{"formula": "C25H23NO", "sg": "C2", "xc": "HSE06+D3(BJ)", "calculated band gap [eV]": 2.7}
{"formula": "MgSb2O6 (magnesium antimonate)", "sg": "C2/m", "xc": "DFT-HSE06", "onset of strong absorption (10 per μm) [eV]": 4.688, "reflectance at 589 nm [%]": 9.491, "refractive index at 589 nm": 1.891, "extinction coefficient at 589 nm": 0.000, "refractive index at 193 nm": 1.966, "extinction coefficient at 193 nm": 0.477, "experimental value": "MgSb2O6 (bystromite, P42/mnm): refractive index = 1.885 (at 589 nm)"}
{"formula": "SrAg2F8", "sg": "I422", "xc": "PET-MAD-S 1.6 (machine-learned potential)", "shear modulus (Hill average) [GPa]": 10.54, "Young's modulus (Hill average) [GPa]": 28.44, "elastic constant C11 [GPa]": 37.15, "elastic constant C12 [GPa]": 27.34, "elastic constant C13 [GPa]": 24.46, "elastic constant C33 [GPa]": 61.54}
{"formula": "SnRe2S5Te", "sg": "P3m1", "xc": "rev-vdW-DF2", "volume [Å³/atom]": 20}
{"formula": "Co2Pt7", "sg": "P-31m", "xc": "OFR2", "density of states within about 0.2 eV of the Fermi level [states/eV per atom]": 0.988, "spin polarisation near the Fermi level [%]": -28.25, "largest spin moment on one atom [μB]": 2.077}
{"formula": "Ge4Si3C", "sg": "R3m", "case": "-1.5% biaxial strain in the (11-20) plane", "xc": "DFT-PBEsol", "density of states within about 0.2 eV of the Fermi level [states/eV per atom]": 0.063, "energy relative to the unstrained cell [meV/atom]": 5.435, "mean in-plane stress, positive in tension [GPa]": -3.078}
{"formula": "In3Sb2Te", "sg": "P63/mmc", "xc": "DFT-PBEsol", "formation energy [eV/atom]": -0.1}
{"formula": "Sr2FeTaO6", "sg": "P4/mmm", "case": "(001) biaxial strain, ε = +3%", "xc": "DFT-r2SCAN", "lattice constant a [Å]": 4.080, "lattice constant c [Å]": 7.935, "density [g/cm³]": 6.386, "mean distance to the nearest neighbour [Å]": 2.134, "shortest distance from O to its first shell of neighbours [Å]": 1.933, "longest distance from O to its first shell of neighbours [Å]": 2.040}
{"formula": "ordered SrMgSi0.5Ge0.5", "sg": "Pmma", "xc": "DFT-r2SCAN", "density of states within about 0.4 eV of the Fermi level [states/eV per atom]": 0.081, "energy relative to the P4mm order [meV/atom]": -0.053}
{"formula": "CrB-type NbB", "sg": "Cmcm", "case": "+2% biaxial strain in the (010) plane", "xc": "DFT-r2SCAN", "volume [Å³/atom]": 12, "experimental value": "unstrained NbB (Cmcm): volume = 11.39 Å³/atom (diffraction)"}
{"formula": "scheelite-type PbWO4", "sg": "I41/a", "xc": "BEEF-vdW", "volume [Å³/atom]": 16, "experimental value": "volume = 15.04 Å³/atom (290 K, diffraction)"}
{"formula": "Ni4Au3", "sg": "I4/mmm", "case": "FM spin arrangement", "xc": "r²SCAN+rVV10", "volume [Å³/atom]": 13}
{"formula": "La8Cu2Ag", "sg": "C2/m", "case": "(010) biaxial strain, ε = -0.8%", "xc": "PET-OMat-S (machine-learned potential)", "volume [Å³/atom]": 31}
{"formula": "Mg4In3Ga", "sg": "P4/mmm", "xc": "DFT-r2SCAN", "formation energy [eV/atom]": -0.1}
{"formula": "Sc3InO", "sg": "Pm-3m", "xc": "DFT-PBEsol", "lowest optical phonon at the zone centre (negative if imaginary) [cm⁻¹]": 152.4}
{"formula": "Ti5Fe4Au", "sg": "P4/mmm", "xc": "TM", "formation energy [eV/atom]": -0.4}
{"formula": "Ca3GeO", "sg": "Imma", "case": "[100] axis strained uniaxially by +1%", "xc": "DFT-r2SCAN", "volume [Å³/atom]": 21, "experimental value": "unstrained Ca3GeO (Pm-3m): volume = 21.14 Å³/atom (diffraction)"}
{"formula": "InAl5P6", "sg": "C222", "xc": "DFT-r2SCAN", "volume [Å³/atom]": 21}
{"formula": "Co3Mn", "sg": "P-6m2", "xc": "SevenNet-0 (machine-learned potential)", "remark": "without LO-TO splitting", "highest zone-center phonon [cm-1]": 307}
{"formula": "Ti2CuAl", "sg": "P21/m", "case": "-1.2% uniaxial strain along [100]", "xc": "DFT-r2SCAN", "volume [Å³/atom]": 15}
{"formula": "Fe3Ru5", "sg": "P2/m", "xc": "DFT-HSE06", "density of states within about 0.4 eV of the Fermi level [states/eV per atom]": 0.673, "spin polarisation near the Fermi level [%]": -6.83, "largest spin moment on one atom [μB]": 3.304}
{"formula": "ordered Cd0.25Hg0.5Zn0.25Te", "sg": "I-4", "case": "(001) biaxial strain, ε = -1.6%", "xc": "DFT-HSE06", "volume [Å³/atom]": 33}
{"formula": "HNiOCl", "sg": "Cm", "case": "120° magnetic spiral", "xc": "DFT-HSE06", "calculated band gap [eV]": 4.6}
{"formula": "NiSeTe", "sg": "P213", "case": "P = 5 GPa", "xc": "AM05", "calculated band gap [eV]": 0.0}